With rev-vdW-DF2, we obtain for CdTeMoO6 (No. 113) ((001) in-plane biaxial strain of -4.5%) an a-axis lattice constant of 5.062 angstrom, a unit cell dimension c of 9.387 angstrom, a ρ of 5.964 g cm⁻³, a mean nearest-neighbour distance of 1.874 angstrom, a min. Mo–1NN distance of 1.733 angstrom and a longest Mo–neighbour distance in the first coordination sphere of 1.840 angstrom. When unstrained CdTeMoO6 (tetragonal, P-421m) is measured, the density is 5.59 g/cm³ (directly measured density). When unstrained CdTeMoO6 (P-421m) is measured, a = 5.284, c = 9.059 Å (powder X-ray diffraction).
With SCAN, we obtain for HfZrTiN3 (No. 156) ((0001) in-plane biaxial strain of +0.5%) an electronic DOS in a window of about ±0.2 eV centered on the Fermi energy of 0.333 states/eV per atom.
Calculations on quartz (silicon dioxide) (No. 154) ((0001) in-plane biaxial strain of -1%) with non-SCC DFTB (tight binding) yield an average volume per atom of 12.1 Å³/atom. As measured, unstrained SiO2 (P3121) has a volume of 12.58 Å³/atom (diffraction).
With GFN1-xTB (tight binding), we obtain for ZrCo6Si6 (P6/mmm) (remark: without LO-TO splitting) a highest Γ-point phonon frequency of 548 cm^-1.
With PET-OMat-S (machine-learned potential), we obtain for Cs4Ge3S3 (Fmm2) an average volume per atom of 38.4 Å³/atom.
Calculations on a nanosheet of tantalum(IV) sulfide (+3.2% in-plane biaxial strain) with PBE yield an electronic DOS in a window of about ±0.2 eV centered on the Fermi energy of 0.611 states/eV per atom, a strain energy per atom of 22.81 meV atom⁻¹ and a mean normal membrane stress (tension positive) of 3.219 N/m.
With PBEsol, we obtain for MnNb2O6 (P42/mnm) (+0.8% uniaxial strain along [110]) a mean transverse strain ε_trans of -0.119 %.
With SevenNet-l3i5 (machine-learned potential), we obtain for Ce3Tl (No. 221) an E_form of -0.13 eV per atom.